intermetallic Pd3Ag in C2/m, no. 12 was studied in EAM (force field), where its average volume per atom equals 15.2 Å^3/atom.
copper tin oxide (CuSn3O4) in Pmm2, no. 25 was studied in rVV10, where its average volume per atom equals 18.1 Å^3/atom.
TeSe3O12 in P2, no. 3 was studied in r2SCAN, where its average volume per atom equals 11.0 Å^3/atom.
Ti3Mo2Ni in P4/mmm was studied in PET-OMat-S (machine-learned potential), where its average volume per atom equals 15.1 Å^3/atom.
CuAu-type PtNi was studied in HSEsol, where its average volume per atom equals 13.1 Å^3/atom.
Ga2NAs in P3m1 (+1% biaxial strain in the (0001) plane) was studied in SCAN, where its average volume per atom equals 16.9 Å^3/atom.
Within SevenNet-l3i5 (machine-learned potential), Gd3RbTl2S6 in C2/m is found to have an average volume per atom of 27.6 Å^3/atom.
Within PET-MAD-S 1.6 (machine-learned potential), Bi3Y3La3TeSe2 in Cm, no. 8 is found to have an average volume per atom of 31.0 Å^3/atom.
PdAuAg in I4mm was studied in SOGGA11, where its average volume per atom equals 16.9 Å^3/atom.
Within vdW-DF3-opt2, Ti2PdSb3 in P-4m2 is found to have an average volume per atom of 20.2 Å^3/atom.
cadmium molybdenum fluoride (CdMoF6) in R-3, no. 148 was studied in SevenNet-0 (machine-learned potential), where its average volume per atom equals 16.8 Å^3/atom.
Within HSE06, AlGa3P4 in P3m1 is found to have an average volume per atom of 20.4 Å^3/atom.
Within r2SCAN+D3(BJ)-ATM, barium hafnium fluoride (BaHfF6) in R-3m, no. 166 is found to have an average volume per atom of 15.3 Å^3/atom.
Ca3Al2As4 in C2/c was studied in r2SCAN, where its average volume per atom equals 24.2 Å^3/atom.
Within LDA, Li2PdGa in F-43m is found to have an average volume per atom of 13.1 Å^3/atom.
Within r2SCAN, GaAlP2 in P3m1 (+3% uniaxial strain along [11-20]) is found to have an average volume per atom of 20.7 Å^3/atom.
Within r2SCAN, chalcopyrite InLiTe2 in I-42d, no. 122 ((110) in-plane biaxial strain of +1.6%) is found to have an average volume per atom of 34.0 Å^3/atom.
Within PET-MAD-S 1.6 (machine-learned potential), intermetallic TiIrZn2 in F-43m, no. 216 is found to have an average volume per atom of 14.4 Å^3/atom.
Within MACE-MPA-0 (machine-learned potential), BaSrAgBi in F-43m is found to have an average volume per atom of 36.1 Å^3/atom.
Within r2SCAN, Cd2ZnS2Se in P1, no. 1 is found to have an average volume per atom of 21.6 Å^3/atom.
In experiments on unstrained Cu3N (Pm-3m), the volume is 13.87 Å³/atom (diffraction). anti-ReO3 Cu3N ((110) in-plane biaxial strain of +2.4%) was studied in rev-vdW-DF2, where its average volume per atom equals 14.4 Å^3/atom.
Within SG4, Ga4P2AsSb in P3m1 (+1% uniaxial strain along [1-100]) is found to have an average volume per atom of 22.7 Å^3/atom.
Within LDA, RuRhPt4Al6 in I4/mmm is found to have an average volume per atom of 13.7 Å^3/atom.
Within PET-OMAD-S+D3(BJ) (machine-learned potential), GaAgTeS in I212121, no. 24 is found to have an average volume per atom of 24.0 Å^3/atom.
In experiments on SrAl2O4 (P21) at ambient pressure, the volume is 13.71 Å³/atom (diffraction). Within PBEsol, SrAl2O4 in Pnma (at 2.5 GPa) is found to have an average volume per atom of 10.0 Å^3/atom.
Within WC, hexagonal AlPdY is found to have an average volume per atom of 19.4 Å^3/atom.
radium sulfide (RaS2) in C2/c, no. 15 was studied in PBEsol, where its average volume per atom equals 30.5 Å^3/atom.
Zn5MgS3Se3 in P3m1, no. 156 ((0001) in-plane biaxial strain of -1.2%) was studied in r2SCAN, where its average volume per atom equals 21.3 Å^3/atom.
cesium lithium thorium oxide (Cs2Li2ThO4) in C2/m, no. 12 was studied in PBEsol, where its average volume per atom equals 17.0 Å^3/atom.
Within optPBE-vdW, rubidium potassium oxide (RbK3O2) in P-4m2, no. 115 is found to have an average volume per atom of 23.5 Å^3/atom.
Within LDA, SnGa4Sb2Te in I-42m, no. 121 (at a pressure of 8 GPa) is found to have an average volume per atom of 25.1 Å^3/atom.
Within HSE06, intermetallic La2AgAl7 in P4mm, no. 99 is found to have an average volume per atom of 21.1 Å^3/atom.